Computed values

[r2SCAN+rVV10+SOC] GeAs2Te4 (space group R-3m, rhombohedral): V/N = 27.8 Å^3/atom
[r2SCAN] AgBO2 (space group I-42d, tetragonal): V/N = 9.3 Å^3/atom
[SCAN+rVV10] β-V2O5 (space group P21/m, monoclinic), biaxial ε∥ = -1.2%, (001) plane: V/N = 11.0 Å^3/atom [lab value: unstrained V2O5 (Pmmn): volume 12.65 Å³/atom (diffraction)]
[rVV10] Ga2Te3 (space group R-3m, rhombohedral): V/N = 28.1 Å^3/atom
[LDA] gamma′-AlNi3: V/N = 10.5 Å^3/atom
[HSE06] CdZn3S3Te (space group P3m1), +0.75% uniaxial strain along [1-100]: V/N = 23.6 Å^3/atom
[PBEsol] MoHfGe (space group Pnma, orthorhombic): V/N = 16.7 Å^3/atom
[PET-OMat-S (machine-learned potential)] Au2RhRu (space group F222, orthorhombic): V/N = 15.8 Å^3/atom
[Stillinger-Weber (force field)] HgZn3SeTe3 (space group Pmm2): V/N = 28.1 Å^3/atom
[PBEsol] Zn3CdSe2Te2 (space group Pm, monoclinic), biaxial ε∥ = -3.6%, (010) plane: V/N = 25.4 Å^3/atom
[PBEsol] CdCu2SiS2Te2 (space group C2, monoclinic): V/N = 22.6 Å^3/atom
[LDA] TiSTe (space group P-3m1), -3% biaxial strain in the (0001) plane: V/N = 19.9 Å^3/atom
[MACE-MPA-0 (machine-learned potential)] Mg2CdZnSe4 (space group Cm), +1.6% biaxial strain in the (001) plane: V/N = 27.5 Å^3/atom
[r2SCAN] Ba2SiAl (space group R3m): V/N = 38.1 Å^3/atom
[r2SCAN] GaAl3Te6 (space group P1, triclinic): V/N = 32.6 Å^3/atom
[HSE06] Zn3HgCdS3Te2 (space group Cm, monoclinic): V/N = 25.4 Å^3/atom
[optB88-vdW] RhBa2 (space group P63mc, hexagonal): V/N = 40.7 Å^3/atom
[PBEsol] BaSe3 (space group P-421m, tetragonal), under an applied pressure of 1 GPa: V/N = 26.2 Å^3/atom [lab value: BaSe3 (P-421m) at ambient pressure: volume 28.15 Å³/atom (diffraction)]
[HSEsol+SOC] RuNbTa2 (space group P4/mmm, tetragonal): V/N = 16.2 Å^3/atom
[LAK] Ru2Si (space group Fm-3m, cubic): V/N = 15.0 Å^3/atom
[HSE06] AlInCuLiTe4 (space group I-4, tetragonal): V/N = 30.1 Å^3/atom
[HSE12s] La2Pd2PBiO2 (space group P4mm, tetragonal), under an applied pressure of 10 GPa: V/N = 17.7 Å^3/atom
[PET-MAD-S 1.6 (machine-learned potential)] HgZnCu4Cd2Ba2 (space group C222, orthorhombic): V/N = 22.2 Å^3/atom
[r2SCAN+rVV10] Pd7Fe (space group Fm-3m, cubic): V/N = 14.5 Å^3/atom